Simulation summary

Compound & Space group & Method & Volume per atom [Å^3/atom] & experiment \\
\hline
HfSe₁₀Zr₄ & R3̄m & DFT (PBEsol) & 21 & - \\
WMo2S6 & Cm & MACE-MPA-0+D3(BJ) (machine-learned potential) & 18 & - \\
antifluorite sodium selenide & - & PET-OMat-S (machine-learned potential) & 27 & volume = 26.31 Å³/atom (diffraction) \\
C₆HfMoTa₂W₂ & Pm & PET-OMat-S (machine-learned potential) & 11 & - \\
BC8 tin & - & GFN1-xTB (tight binding) & 30 & Sn (I41/amd): volume = 27.06 Å³/atom (298 K, diffraction) \\
orthorhombic BaI2 & Pnma & SevenNet-0+D3(BJ) (machine-learned potential) & 41 & volume = 42.18 Å³/atom (diffraction) \\
molybdenum mononitride & I4/mmm & DFT (PBE) & 12 & MoN (P63mc): volume = 10.01 Å³/atom (diffraction) \\
NiPt & C2/m & DFT (PBE) & 13 & - \\
HfO₄W & Pc & DFT (PBE) & 11 & - \\
TaNb3N4 & Imm2 & PET-MAD-S 1.6 (machine-learned potential) & 11 & - \\
B₂FeNi & Pmn2₁ & SevenNet-0 (machine-learned potential) & 8 & - \\
AgBr₂Cl₄Cs₂In & I4/mmm & MACE-MPA-0 (machine-learned potential) & 32 & - \\
CSc₂Se & R3̄m & CHGNet 0.3.0 (machine-learned potential) & 17 & - \\
AlInP₂ & P4̄m2 & GFN1-xTB (tight binding) & 24 & - \\
ilmenite CdSnO3 & R-3 & DFT (PBEsol) & 13 & - \\
Al₃P₄Y & Cm & DFT (PBE) & 23 & - \\
GeO₆Si₂ & C2 & BLYP+D3 & 13 & - \\
Nb6PtAu & Pm-3 & DFT (PBEsol) & 17 & - \\
AlGaO₃ & R3̄ & MACE-MPA-0 (machine-learned potential) & 10 & - \\
Cu₂GaInO₄ & P3̄m1 & DFT (PBEsol) & 12 & - \\
AsIn₂P & P4̄m2 & DFT (PBE) & 28 & - \\
MgZnO2 & P3m1 & rigid-ion Morse (force field) & 12 & - \\
Cd3HgS4 & Pm & PET-MAD-S 1.6+D3(BJ) (machine-learned potential) & 25 & - \\
AlAs₂Ga₂Sb & C2 & DFT-LDA & 24 & - \\
corundum-type indium oxide & R3̄c & CHGNet 0.3.0 (machine-learned potential) & 13 & volume = 12.61 Å³/atom (diffraction) \\
Au₄KNa & P6₃mc & PET-MAD-S 1.6 (machine-learned potential) & 22 & - \\
CdSeTeZn & P3m1 & PET-OMat-S (machine-learned potential) & 30 & - \\
C₃GeSiSn₃ & R3m & DFT (PBE) & 17 & - \\
C₄Si₃Sn & P4̄3m & DFT (PBE) & 12 & - \\
keatite (silica) & - & MACE-MPA-0 (machine-learned potential) & 15 & volume = 13.22 Å³/atom (293 K, diffraction) \\
Ni₂PdPtSi₄ & Pm & r2SCAN meta-GGA & 13 & - \\
AlInN₃Sc & Cm & PET-MAD-S 1.6+D3(BJ) (machine-learned potential) & 11 & - \\